| crystal | space group | system | theory | remark | net magnetization [μ_B/atom] | expt. |
|---|---|---|---|---|---|---|
| Ta3Mn3Sb2 (tantalum manganese antimonide) | Pmm2 | - | PBE | - | 0.69 | - |
| Ni2SeO | P4/mmm | at 7.5 GPa | LAK | - | 0.88 | - |
| Fe3RhN (iron rhodium nitride) | Pm-3m | +1.6% biaxial strain parallel to (111), zero out-of-plane strain | LDA | doubtful | 1.48 | unstrained Fe3RhN (Pm-3m): net moment = 1.66 μB/atom (from the saturation magnetisation) |
| CrBr3 | - | sheet, +0.5% biaxial strain in its plane | WC | - | 0.75 | - |
| Mn3PtN (manganese platinum nitride) | R-3m | - | r2SCAN | - | 0.00 | - |
| intermetallic RuFe2Pt | P4/mmm | +1% biaxial strain parallel to (001), zero out-of-plane strain | PBEsol | - | 0.00 | - |
| RuWCN | Pmm2 | - | MS2 | - | 0.10 | - |
| intermetallic Os2FeSn | Fm-3m | - | PBEsol | - | 0.98 | - |
| ordered Mn3Sn0.5Ge0.5C | P4/mmm | - | LDA | - | 0.58 | Mn3Sn0.5Ge0.5C (alloy, Pm-3m): saturation moment per atom = 0.144 μB (1.8 K, isothermal magnetization M(H)) |
| intermetallic Mg2NiCu | P63mc | - | PBE | - | 0.00 | - |
| Mn4O3F5 | Imm2 | - | PBE+U | - | 1.42 | - |
| LiTl2CrF6 (lithium thallium chromium fluoride) | Fm-3m | - | r2SCAN | - | 0.30 | - |